DFT results

PBE run on In2NP (R3m) finished: D_calc = 5.428 g cm⁻³, ⟨dNN⟩ = 2.296 Å, unit-cell parameter a = 3.878 Å, cell length c = 19.35 Å, In-site bond distance averaged over the first neighbor shell = 2.344 Å
LDA run on Sn4S7Se (Cm), -1% uniaxial strain along [001] finished: mean atomic volume = 22 Å³ per atom
r²SCAN run on SnSb2Te4, freestanding sheet, +1.5% biaxial strain in its plane finished: IP = 5.1 eV
PBE run on AlAg intermetallic (R-3m), on the lattice of AlCu finished: electronic density of states near the Fermi level (within about 0.2 eV) = 0.318 states/eV per atom
SevenNet-l3i5 (machine-learned potential) run on epsilon-Cu3Sn (Pmmn), +1.2% biaxial strain in the (001) plane finished: ΔE vs. the undeformed cell = 1.164 meV per atom, avg. in-plane stress (+ = tension) = 1.053 GPa
r²SCAN run on HfTa3 (P-6m2) finished: formation energy per atom = 0.3 eV/atom
LDA run on wurtzite indium monoarsenide, +1.2% biaxial strain in the (11-20) plane (remark: without LO-TO splitting) finished: maximum zone-center phonon frequency (no LO-TO splitting) = 213 cm^-1 [experiment: InAs (P63mc): highest zone-centre phonon = 217.2 cm⁻¹ (nanostructure, 78 K, Raman scattering)]
r²SCAN run on lutetium scandium aluminum oxide (LuScAl2O6) (I-42m) finished: calculated bandgap = 3.5 eV
GFN1-xTB (tight binding) run on zinc-blende InP (F-43m), +3% biaxial strain in the (001) plane (remark: without LO-TO splitting) finished: maximum zone-center phonon frequency (no LO-TO splitting) = 320 cm^-1 [experiment: unstrained InP (zinc blende (B3), F-43m): highest zone-centre phonon = 306.9 cm⁻¹ (confocal micro-Raman)]
CHGNet 0.3.0 (machine-learned potential) run on indium molybdenum oxide (In6MoO12) (R-3) finished: wavenumber of the lowest-lying optical phonon at the Brillouin zone centre (negative if imaginary) = 19.59 cm^-1
PBE+D2 run on scandium sesquioxide (R-3c) finished: calculated min. direct gap = 4.260 eV [experiment: Sc2O3 (Ia-3): band gap = 6.0 eV (approximate)]
PBEsol run on copper scandium aluminum oxide (Cu2ScAlO4) (P-3m1) finished: calculated min. direct gap = 2.220 eV
PBEsol run on rocksalt stannous selenide (Fm-3m) finished: D_calc = 6.228 g cm⁻³, ⟨dNN⟩ = 2.976 Å, unit-cell parameter a = 5.952 Å, mean Sn-site bond distance (CN = 6) = 2.976 Å [experiment: a = 6.02 Å (halite, 298 K); SnSe (Pnma): density = 6.179 g/cm³ (273 K)]
PBEsol run on erbium niobium carbide (ErNbC2) (R-3m) finished: formation energy per atom = -0.5 eV/atom
PBEsol run on Mg3ZnO4 (Pm-3m) finished: ΔE relative to R-3m = -4.60 meV per atom
LDA run on zirconium titanium nitride (ZrTi5N6) (C2/m), +1.5% uniaxial strain along [100] finished: electronic density of states near the Fermi level (within about 0.4 eV) = 0.413 states/eV per atom